Calculated properties

Formula & Symmetry & observed & Method & Remark & Result \\
\hline
LiHoF4 & P4/nbm & - & r2SCAN+rVV10 & 4f levels left out & calculated least direct gap 8.25 eV \\
tetragonal tin(II) fluoride & - & - & HSE & - & calculated least direct gap 4.87 eV \\
Sn$_2$CrKO$_6$ & P6$_3$/mcm & - & r²SCAN & - & calculated least direct gap 2.62 eV \\
InEuBS$_3$ & P$\bar{6}$ & - & r2SCAN+rVV10 & - & calculated least direct gap 0.24 eV \\
FeNa$_2$Cl$_4$ & Pbam & - & r²SCAN & - & calculated least direct gap 1.24 eV \\
tetragonal bismuthyl chloride & - & smallest direct gap 3.5 eV (298 K, optical absorption) & HSE & - & calculated least direct gap 4.11 eV \\
RbBS$_3$ & P2$_1$/c & - & HSE & - & calculated least direct gap 3.57 eV \\
RbAuZrTe3 & P21/m & - & HSE & - & calculated least direct gap 0.60 eV \\
BaZnC$_2$O$_6$ & R$\bar{3}$c & - & PBE0 & - & calculated least direct gap 6.76 eV; density 4.27 g/cm³; energy above competing phases 19 meV/atom \\
wurtzite-derived beryllium silicon nitride & - & - & HSE & - & calculated least direct gap 6.66 eV \\
SiPH$_6$Br & R3 & - & HSE & - & calculated least direct gap 5.93 eV \\
α-PbO2-type magnesium hydride & - & - & HSE & - & calculated least direct gap 4.88 eV \\
Ba$_3$P$_{14}$ & P$\bar{3}$ & - & HSE & - & calculated least direct gap 2.04 eV \\
V$_4$ZnCdO$_8$ & I$\bar{4}$ & - & HSE & - & calculated least direct gap 2.97 eV; density 5.40 g/cm³ \\
Sn$_2$IF$_3$ & P$\bar{3}$m1 & - & HSE & - & calculated least direct gap 3.14 eV; density 4.25 g/cm³; energy above competing phases -5 meV/atom \\
SrSiN$_2$ & I$\bar{4}$2d & SrSiN2 (P21/c): optical gap 4.2 eV (roughly, at an unstated temperature) & r²SCAN & - & calculated least direct gap 3.95 eV \\
KBaTaSe4 & P21/m & - & GGA-PBE & - & calculated least direct gap 2.06 eV \\
Tc$_3$Nb$_3$Rb$_2$Te$_6$ & Pm & - & HSE & - & calculated least direct gap 0.87 eV \\
tetragonal Zn$_2$BaAs$_2$ & - & - & r2SCANh & - & calculated least direct gap 0.98 eV; density 6.01 g/cm³ \\
SnBi$_2$O$_5$ & C2/c & - & r²SCAN & - & calculated least direct gap 1.30 eV \\
TlGaMo2O8 & P-3m1 & - & HSE & - & calculated least direct gap 5.35 eV \\
lithium orthoniobate (Li$_3$NbO$_4$) & P$\bar{3}$m1 & - & r²SCAN & - & calculated least direct gap 5.74 eV \\
cubic trisodium hexahydroaluminate & - & Na3AlH6 (P21/c): density 1.45 g/cm³ & HSE & - & calculated least direct gap 3.83 eV; density 1.48 g/cm³; energy above competing phases 35 meV/atom \\
trilead diarsenate (Pb$_3$(AsO$_4$)$_2$) & C2 & - & HSE & - & calculated least direct gap 4.78 eV \\
barite-type potassium chlorate(VII) & - & band gap 6.0 eV (approximate value) & r2SCAN+rVV10 & - & calculated least direct gap 6.83 eV \\
Cr2BPS6 & R3 & - & GGA-PBE & - & calculated least direct gap 1.71 eV \\
LuRbTe$_2$ & R$\bar{3}$m & - & HSE & - & calculated least direct gap 2.95 eV \\
PdBaF$_4$ & I4/mcm & - & HSE & - & calculated least direct gap 3.79 eV \\
magnesium bromate (Mg(BrO$_3$)$_2$) & P2$_1$ & - & HSE & - & calculated least direct gap 6.02 eV \\
ZrSc$_2$BaSe$_6$ & R$\bar{3}$ & - & HSE & - & calculated least direct gap 2.48 eV \\
ZnCuYP$_2$ & P3m1 & - & HSE & - & calculated least direct gap 1.38 eV \\
Fe$_2$YO$_4$ & P2$_1$/m & - & r2SCAN+U & - & calculated least direct gap 1.53 eV \\